First-principles data

[PBEsol] Pd5AuAgIn5 (space group Cm), -0.5% (100) biaxial strain: volume = 20 Å³/atom
[MGGAC] Hf2TiIrO8 (space group C2/m): net moment = 0.1 μB/atom
[r2SCAN+D3(BJ)] ordered Al2BiSe0.5S0.5 (space group I-4m2): density of states within about 0.2 eV of the Fermi level = 0.265 states/eV per atom
[DD-r2SCANH] SrSnTi2O6 (space group R3), at the lattice parameters of SrSnHf2O6: calculated smallest direct gap = 3.123 eV
[r2SCAN] CuSn2Sb3 (space group Cc): energy of formation = 0.0 eV/atom
[WC] ordered In0.8Ga0.2Sb0.8As0.2 (space group I-4m2): volume = 33 Å³/atom
[PET-MAD-S 1.6 (machine-learned potential)] Rb2CaBr2I2 (space group I4/mmm) (remark: without LO-TO splitting): top optical phonon = 228 cm-1
[r2SCAN+D3(BJ)] β-indium(II) selenide, +2% (0001) biaxial strain: lowest optical phonon at the zone centre (negative if imaginary) = 16.83 cm⁻¹
[PBEsol] ordered CuIn0.25Ga0.25Al0.5S2 (space group Amm2), -2% axial strain in the [100] direction: mean electron mass = 0.16 m_e
[r2SCAN] Ca3Zn2Ga (space group P-3m1), +1% biaxial strain in the (10-10) plane, other dimensions held: density of states within about 0.4 eV of the Fermi level = 0.539 states/eV per atom, energy relative to the unstrained cell = 1.108 meV/atom, mean in-plane stress, positive in tension = 0.914 GPa
[SG4] HfNi2Si2 (space group I4/mmm), -0.5% axial strain in the [110] direction: volume = 13 Å³/atom
[HSE06] RbLiCuAs (space group P21/m): lattice constant a = 6.329 Å, lattice constant b = 4.978 Å, lattice constant c = 6.613 Å, density = 3.687 g/cm³, mean distance to the nearest neighbour = 2.687 Å, β of the conventional cell = 93.55 °
[DD-r2SCANH] Cs2AuRhF6 (space group Fm-3m): onset of strong absorption (10 per μm) = 4.577 eV, reflectance at 589 nm = 8.285 %, refractive index at 589 nm = 1.808, extinction coefficient at 589 nm = 0.000, refractive index at 193 nm = 1.033, extinction coefficient at 193 nm = 0.639
[PBEsol] BaPbTi2O6 (space group Amm2), at 5 gigapascals: lattice constant a = 7.801 Å, lattice constant b = 5.551 Å, lattice constant c = 5.572 Å, density = 7.382 g/cm³, mean distance to the nearest neighbour = 2.043 Å, shortest distance from Ti to its first shell of neighbours = 1.877 Å
[EAM (force field)] W2Mo2Ni (space group P1): shear modulus (Hill average) = 106.9 GPa, Young's modulus (Hill average) = 278.7 GPa, Poisson's ratio (Hill average) = 0.303, longitudinal speed of sound in a polycrystal = 5.294 km/s, transverse speed of sound in a polycrystal = 2.813 km/s, elastic Debye temperature = 377.8 K
[r2SCAN] Ba6Ni5O15 (space group R32), +2% (10-10) biaxial strain: net moment = 0.1 μB/atom
[HSE06] Mn2Ru5RhGa4 (space group Cm), +3% (010) biaxial strain (remark: not the ground state): calculated band gap = 0.0 eV
[mBEEF] PtCuO2 (space group P2/m), at the lattice parameters of PtAgO2: calculated smallest direct gap = 0.487 eV
[PBEsol] TiAu6Sn (space group C2/m), under biaxial strain of +2.25% in the (001) plane, other dimensions fixed: density of states within about 0.2 eV of the Fermi level = 0.508 states/eV per atom, energy relative to the unstrained cell = 16.35 meV/atom, mean in-plane stress, positive in tension = 6.284 GPa
[OFR2] VMn2GaO6 (space group R3), +1.6% biaxial strain in the (0001) plane: net moment = 1.0 μB/atom
[vdW-DF2] Zn4Be3Se3Te4 (space group R3m): mean electron mass = 0.13 m_e
[r2SCAN+D3(BJ)] NbSn2SSe5 (space group P3m1), at 1.5 gigapascals: density of states within about 0.2 eV of the Fermi level = 0.262 states/eV per atom
[r2SCAN] TiRuAl (space group Amm2), uniaxial strain ∥ [001]: +3%, transverse dimensions constant: calculated band gap = 0.0 eV
[r2SCAN+D3(BJ)] WS2 (space group P-6m2), at 0.5 GPa: volume = 18 Å³/atom; vs observed: WS2 (R3m) at ambient pressure: volume = 17.74 Å³/atom (diffraction)